Simulation summary

formula & symmetry & system & functional & remark & result & measured \\
\hline
NbSnS3Se & No. 156 & - & PBE+D3(BJ) & - & mass density 5.034 g/cm3; mean nearest-neighbour distance 2.540 angstrom; lattice constant a 3.529 angstrom; lattice parameter c 11.83 angstrom; mean distance d_avg of the 6 nearest atoms from the Nb site 2.558 angstrom & - \\
CaPbTi2O5Te & No. 38 & - & DFT-PBE & - & mass density 5.190 g/cm3; mean nearest-neighbour distance 2.057 angstrom; lattice constant a 3.615 angstrom; cell parameter along the b axis 9.462 angstrom; lattice parameter c 10.30 angstrom; mean distance d_avg of the 2 nearest atoms from the Te site 2.891 angstrom & - \\
CdSnBr6 & No. 146 & - & PBE0@PBE & - & calculated bandgap 3.59 eV & - \\
ReRh & No. 123 & +2% uniaxial strain along [110], other dimensions held & DFT (LDA) & - & average DOS within approximately ±0.2 eV of the Fermi level 1.016 states/eV per atom; average band velocity magnitude at EF 4.838 10⁵ m/s & - \\
Li2FeCoO4 & No. 10 & - & PET-OMat-S (machine-learned potential) & - & atomic volume 8.4 Å3/atom & - \\
Cd3BiPAs2 & No. 187 & - & DFT (LDA) & - & atomic volume 28.9 Å3/atom & - \\
Ca2ZrTiO6 & No. 123 & - & SevenNet-l3i5 (machine-learned potential) & - & lowest optical-branch frequency at the BZ center (negative for an imaginary mode) -262.4 cm-1 & - \\
LiIn & Fd-3m & - & DFT (LDA) & - & enthalpy of formation -0.35 eV atom⁻¹ & - \\
InGaN2 & No. 156 & +1% biaxial strain in the (0001) plane & GW (G0W0@PBE) & - & calculated direct gap Eg,dir 0.500 eV & In0.5Ga0.5N (alloy, wurtzite, P63mc): band gap = 1.75 eV (film, 295 K, optical absorption) \\
HfSSe & No. 156 & -1.5% biaxial strain in the (0001) plane & PBE+D3(BJ) & - & atomic volume 22.3 Å3/atom & - \\
Ca2ZrSnO6 & No. 87 & - & DFT-PBE & - & electron band mass 0.55 mₑ & - \\
Na2H2BiI & No. 6 & - & MACE-MPA-0 (machine-learned potential) & doubtful: it relaxed to a cell whose proportions differ from the given one's by over 8%; without LO-TO splitting & highest phonon wavenumber at q = 0 (without LO–TO splitting) 1564 cm-1 & - \\
Pb5TiV4O15 & No. 35 & - & PBE+U & - & enthalpy of formation -2.24 eV atom⁻¹ & - \\
HgZnSSe & No. 160 & -3.6% uniaxial strain along [0001] & DFT-PBE & - & E_strained − E_unstrained 7.959 meV atom⁻¹; uniaxial stress (+ tensile, − compressive) -2.666 GPa & - \\
B4N3P & No. 166 & +4.5% shear strain between [1-100] and [11-20] & DFT (LDA) & doubtful & harmonic mean of the directional hole effective masses 1.028 mₑ & - \\
TaWCo4 & No. 216 & spins ferromagnetic & PW91 & - & net magnetization 0.25 μB per atom & - \\